DFT results

## H1 Si3 (No. 164), under biaxial strain of -1% in the (0001) plane
rev-vdW-DF2 results
lattice constant a: 3.814 Å
lattice constant c: 11.33 Å
density: 1.983 g/cm³
mean distance to the nearest neighbour: 1.923 Å
shortest distance from Si to its first shell of neighbours: 1.504 Å
longest distance from Si to its first shell of neighbours: 2.371 Å

## Bi1 Na1 O2 (No. 12)
DFT (LDA) results
mean electron mass: 0.48 electron masses

## Ca2 Cr1 Ga1 O5 (No. 46)
PBE+U results
net moment: 0.00 μB per atom

## Si
DFT-r2SCAN results
volume: 20.2 Å³ per atom
experiment: volume = 20.02 Å³/atom (298 K, diffraction)

## Ag1 Ga1 Hg2 O4 (No. 10)
MACE-MPA-0 (machine-learned potential) results
bulk modulus: 80 GPa

## ordered GaP₀.₅As₀.₅ (No. 115), under biaxial strain of +0.5% in the (100) plane
DFT-r2SCAN results
volume: 21.6 Å³ per atom

## Mg5CdO6 (Cm)
SevenNet-0 (machine-learned potential) results
energy of formation: -2.37 eV per atom

## Hf3 Pt1 Tm6 V4 (No. 194)
DFT-PBE results
volume: 22.6 Å³ per atom